{"compound": "Zn2TeSe", "space_group": "Pmc21", "method": "Stillinger-Weber (force field)", "bulk modulus B_0 [GPa]": 74}
{"compound": "hexagonal Mg3Ir2RhIn3", "space_group": "P-62m", "method": "r2SCAN+SOC", "V/N [Å³ per atom]": 17.7}
{"compound": "L12 PtNi3", "space_group": "Pm-3m", "method": "PBEsol+DMFT", "largest local d moment surviving at long times in the paramagnet [μB]": 0.302, "highest instantaneous on-site magnetic moment of the d electrons [μB]": 1.053, "quasiparticle mass enhancement": 1.945}
{"compound": "orthorhombic CdZn7O8", "space_group": "Pmm2", "system": "neutral V_Zn (site 4 of 4), 32-atom cell, from the pure elements", "method": "GGA-PBEsol", "defect formation enthalpy ΔH_f [eV]": 5.57}
{"compound": "tetragonal Fe5GaAl4 (110) surface", "space_group": "P4/mmm", "system": "6.0 Å film", "method": "PBEsol+DMFT", "largest local d moment surviving at long times in the paramagnet [μB]": 1.449, "highest instantaneous on-site magnetic moment of the d electrons [μB]": 2.120, "quasiparticle mass enhancement": 2.869}
{"compound": "monoclinic In6Ga2As7Sb", "space_group": "Cm", "system": "neutral Sb_In (site 3 of 6), 48-atom cell", "method": "mBEEF", "remark": "doubtful", "total spin magnetic moment of the cell [μB]": 0.445, "maximum local spin moment [μB]": 0.042}
{"compound": "Mg2TaN3", "system": "film, in (100) orientation,, about 10 Å thick ({11-20} on the underlying hexagonal axes), with Ca for the outermost Mg", "method": "GGA-PBEsol", "valence band maximum below the vacuum level [eV]": 3.02}
{"compound": "ScIn6GaN8", "space_group": "Pm", "method": "GGA-PBEsol", "theoretical width of the largest electronic gap close to E_F [eV]": 0.306, "theoretical energy of the lowest unoccupied state relative to the highest occupied state [eV]": 0.306}
{"compound": "rhombohedral CoNi", "space_group": "R-3m", "experiment": "CoNi (alloy, Fm-3m): saturation moment per atom 1.235 μB (magnetic induction)", "method": "GGA-PBEsol", "net spin moment [Bohr magnetons per atom]": 1.10}
{"compound": "cubic HfTiAl4", "space_group": "F-43m", "system": "neutral Ti_Hf, 48-atom cell", "method": "GGA-PBEsol", "average DOS within approximately ±0.4 eV of the Fermi level [states/eV per atom]": 0.450}
{"compound": "tetragonal ScRh2CoC", "space_group": "P4/mmm", "system": "Ni_Co, 1 in 6", "method": "GGA-PBEsol", "average DOS within approximately ±0.4 eV of the Fermi level [states/eV per atom]": 0.409}
{"compound": "orthorhombic VW", "space_group": "Cmmm", "method": "GGA-PBEsol", "theoretical E_gap [eV]": 0.00}
{"compound": "tetragonal CdHg2ZnTe4", "space_group": "P-42m", "system": "Ag_Zn, 1 in 4", "method": "LDA", "theoretical energy of the lowest unoccupied state relative to the highest occupied state [eV]": 0.000}
{"compound": "rhombohedral La2CoSi", "space_group": "R3m", "method": "HSE03", "average DOS within approximately ±0.4 eV of the Fermi level [states/eV per atom]": 0.870}
{"compound": "monoclinic TiGeO4 (001) surface", "space_group": "P21/c", "system": "7.4 Å film", "method": "AM05", "conduction band minimum below the vacuum level [eV]": 4.56}
{"compound": "hexagonal RuNi2Cu (11-20) surface", "space_group": "P-6m2", "system": "3.8 Å film", "method": "GGA-PBEsol", "WF [eV]": 4.61}
{"compound": "monoclinic Na2CN2 (disodium cyanamide)", "space_group": "C2/m", "system": "(100) facet, 9.5 Å film", "method": "r²SCAN", "valence band maximum below the vacuum level [eV]": 4.28}
{"compound": "rhombohedral MnTiF6 (manganese hexafluorotitanate)", "space_group": "R-3", "system": "neutral V_Ti, 32-atom cell, from the pure elements", "method": "r²SCAN", "remark": "doubtful", "defect formation enthalpy ΔH_f [eV]": 12.32}
{"compound": "orthorhombic LuB2C", "space_group": "Pbam", "method": "HISS", "average DOS within approximately ±0.4 eV of the Fermi level [states/eV per atom]": 0.136}
{"compound": "tetragonal TiNi2Si3", "space_group": "I4/mmm", "method": "r²SCAN", "a-axis length [Å]": 3.710, "cell length c [Å]": 23.17}
{"compound": "monoclinic Ca2N2S", "space_group": "C2/c", "method": "PET-MAD-S 1.6 (machine-learned potential)", "wavenumber of the lowest-lying optical phonon at the Brillouin zone centre (negative if imaginary) [cm-1]": 108.3}
{"compound": "monoclinic Ca4PtAu", "space_group": "C2/c", "method": "GGA-PBEsol", "remark": "without LO-TO splitting", "highest optical phonon frequency at Γ [cm-1]": 234}
{"compound": "tetragonal V2RhGa (100) surface", "space_group": "I4/mmm", "system": "6.2 Å film", "method": "HSEsol", "theoretical E_gap [eV]": 0.00}
{"compound": "SrUO4", "space_group": "R-3m", "method": "r²SCAN", "V/N [Å³ per atom]": 13.7}
{"compound": "hexagonal LiNbTe2", "space_group": "P63/mmc", "system": "Ti_Nb, 1 in 8", "method": "PBEsol+U", "remark": "doubtful", "total spin magnetic moment of the cell [μB]": 0.152, "maximum local spin moment [μB]": 0.045}
{"compound": "CdZn2O3", "space_group": "I-4m2", "system": "(100) surface, 5.0 Å film", "method": "WC", "valence band maximum below the vacuum level [eV]": 5.20}
{"compound": "tetragonal TaFe2Pt", "space_group": "I-4m2", "method": "GGA-PBEsol", "a-axis length [Å]": 3.720, "cell length c [Å]": 7.796}
{"compound": "monoclinic MoWS2Se2", "space_group": "P2/m", "method": "GFN1-xTB (tight binding)", "remark": "doubtful", "average electron effective mass [mₑ]": 1.09}
{"compound": "SnGe4C", "space_group": "Cm", "system": "In substituting for Ge (next to 1 C), 4.17% In", "method": "HSEsol", "average DOS within approximately ±0.4 eV of the Fermi level [states/eV per atom]": 0.084}
{"compound": "tetragonal NaAgIn2Te4", "space_group": "I-42m", "method": "HSE", "theoretical E_gap [eV]": 1.06}
{"compound": "YSi3", "space_group": "I4/mmm", "system": "Mo substituting for Y (12-fold site), 1 in 8", "method": "GGA-PBEsol", "average DOS within approximately ±0.4 eV of the Fermi level [states/eV per atom]": 0.440}
{"compound": "orthorhombic Sn3Ge2Si3", "space_group": "Pmm2", "system": "neutral Ge_Sn (site 2 of 3), 32-atom cell, from the pure elements", "method": "rSCAN", "defect formation enthalpy ΔH_f [eV]": -0.17}